{"compound": "Pd2Ga3", "space_group": "P-3m1", "method": "r²SCAN", "theoretical density [g/cc]": 8.648, "average nearest-neighbor distance ⟨d_NN⟩ [angstrom]": 2.532, "a [angstrom]": 4.252, "unit cell dimension c [angstrom]": 5.176, "Ga-site bond distance averaged over the first neighbor shell [angstrom]": 2.768}
{"compound": "TiIrCdAl", "space_group": "F-43m", "method": "evGW@r2SCAN", "calculated energy band gap [eV]": 0.64}
{"compound": "Zn3S2Te", "space_group": "I-4m2", "system": "+2.4% biaxial strain in the (001) plane", "method": "GGA-PBEsol", "mean atomic volume [Å³/atom]": 22.2}
{"compound": "Cu2Al2SeSTe2", "space_group": "C2", "system": "-1.5% uniaxial strain along [010]", "method": "r²SCAN", "lowest zone-center optical phonon frequency (negative if imaginary) [1/cm]": 61.61}
{"compound": "Hf3VP4", "space_group": "P3m1", "method": "r2SCAN+rVV10", "mean atomic volume [Å³/atom]": 17.1}
{"compound": "half-Heusler LiZnAs", "system": "at 1.5 GPa", "method": "LDA", "calculated energy band gap [eV]": 0.88, "experimental value": "LiZnAs (F-43m) at ambient pressure: band gap = 1.51 eV (300 K, optical absorption edge)"}
{"compound": "NaLiAu2F8", "space_group": "C2/m", "method": "GGA-PBEsol", "formation enthalpy [eV/atom]": -1.71}
{"compound": "davemaoite (CaSiO3)", "space_group": "Pm-3m", "system": "+4.5% biaxial strain in the (110) plane", "method": "r2SCAN+D3(BJ)", "mean atomic volume [Å³/atom]": 9.7, "experimental value": "unstrained CaSiO3 (P-1): volume = 12.56 Å³/atom (diffraction)"}
{"compound": "CaFe2Al3", "space_group": "P4/mmm", "method": "HSE", "calculated energy band gap [eV]": 0.00}
{"compound": "ZrNi2Al", "space_group": "Fm-3m", "method": "HISS", "mean atomic volume [Å³/atom]": 13.9}
{"compound": "Mg3BN3", "space_group": "P63/m", "system": "at 6 GPa", "method": "PET-OMAD-S (machine-learned potential)", "mean atomic volume [Å³/atom]": 9.7, "experimental value": "Mg3BN3 (P63/mmc) at ambient pressure: volume = 12.46 Å³/atom (diffraction)"}
{"compound": "CoIrPt4", "space_group": "C2/m", "method": "HSE", "electronic density of states near the Fermi level (within about 0.4 eV) [states/eV per atom]": 0.582, "electron spin polarization in an energy window around E_F [%]": 7.53, "highest spin magnetic moment among all atomic sites [μB]": 2.509}